We ran PBE0@PBE on AlBNAs (P-6m2) and found that its calculated E_g is 1.6 eV.

We ran AM05+U on MoWO6 (P4/mmm) and found that its calculated E_g is 0.2 eV.

We ran PBE+D3(BJ) on VSnS4 (P-3m1) (-1% uniaxial strain along [1-100]) and found that its calculated E_g is 0.0 eV.

We ran DFT-PBEsol on ScMgSe2I (I-4m2) (strained +2.25% in shear between [001] and [100]) and found that its calculated E_g is 1.7 eV.

We ran DFT-PBEsol on HfTi3CP3 (R3m) (ε = -4.5% along [0001], all other strain components zero) and found that its calculated E_g is 0.0 eV.

We ran DFT (LDA) on HfCu (Pm-3m) and found that its calculated E_g is 0.0 eV.

Measurements on Ru7B3 (P63mc) find a band gap of 0 eV (a metal, no gap). We ran DFT (LDA) on Ru7B3 (P6_3mc) and found that its calculated E_g is 0.0 eV.

We ran DFT-PBE on VMoSi2 (Cmmm) (using the TiVSi2 cell parameters) and found that its calculated E_g is 0.0 eV.

We ran revPBE on MgAgP (Pnma) and found that its calculated E_g is 0.0 eV.

We ran HSE03 on a sheet of SnZrS2Se2 (on the lattice of SnPtS2Se2) and found that its calculated E_g is 0.2 eV.

When AlIn2P3 (I-4m2) (using the In2AlAs3 cell parameters) is calculated with PW91, the calculated E_g is 0.7 eV.

As measured, Mg2SiO4 (forsterite, Pnma) at ambient pressure has a band gap of 8.8 eV. We ran HSE06@PBE on Mg2SiO4 (I4/mmm) (at 5 GPa) and found that its calculated E_g is 5.5 eV.

When Al2YScN4 (Pm) (using the ScInAl2N4 cell parameters) is calculated with WC, the calculated E_g is 2.4 eV.

When AlYO3 (R32) (-1% axial strain in the [0001] direction) is calculated with DFT-PBE, the calculated E_g is 4.2 eV.

We ran GW (G0W0@PBE) on BAl3As4 (P-4m2) and found that its calculated E_g is 1.5 eV.

Measurements on TiO2 (TiO2(B)) find a band gap of 3.0 eV (n-type). We ran DFT-r2SCAN on TiO2 (R-3m) and found that its calculated E_g is 3.8 eV.